First-principles data

[r²SCAN+U] Rh2WO6 (P312): shear modulus = 104 GPa, Young's modulus = 271 GPa
[r²SCAN] V4P3N (P63/mmc): shear modulus = 134 GPa, Young's modulus = 321 GPa
[r²SCAN] Os2GeSi2 (Pbcn): shear modulus = 131 GPa, Young's modulus = 330 GPa
[r²SCAN] rock salt ScS: shear modulus = 59 GPa, Young's modulus = 149 GPa
[r²SCAN+U] Mg9HfV3O14 (Pm): shear modulus = 107 GPa, Young's modulus = 258 GPa
[r²SCAN+rVV10] WMoS4 (R3m): shear modulus = 40 GPa, Young's modulus = 99 GPa
[r²SCAN+rVV10] Ca4CoHf5Ti5TaO28 (P1): shear modulus = 101 GPa, Young's modulus = 258 GPa
[PBEsol] LiSc4B4O2N (P-3m1): shear modulus = 121 GPa, Young's modulus = 291 GPa
[r²SCAN+U] Cu2MgO4 (I41/amd): shear modulus = 28 GPa, Young's modulus = 77 GPa
[r²SCAN] TaNbWMo (F-43m): shear modulus = 77 GPa, Young's modulus = 209 GPa [experimental value: TaNbWMo (alloy, Im-3m): Young's modulus = 220 GPa (296 K, static compression test)]
[r²SCAN+U] Zn2W3O8 (P63mc): shear modulus = 76 GPa, Young's modulus = 203 GPa
[r²SCAN+rVV10] Zn2BeTe3 (Cmc21): shear modulus = 30 GPa, Young's modulus = 75 GPa
[r²SCAN] Sc3MnC4 (Immm): shear modulus = 133 GPa, Young's modulus = 315 GPa
[r²SCAN+U] Sr3CaMn2O8 (P4mm): shear modulus = 87 GPa, Young's modulus = 217 GPa
[r²SCAN] CuGe2P3 (Imm2): shear modulus = 58 GPa, Young's modulus = 143 GPa
[r²SCAN] Sc2MoB5 (Cmcm): shear modulus = 216 GPa, Young's modulus = 493 GPa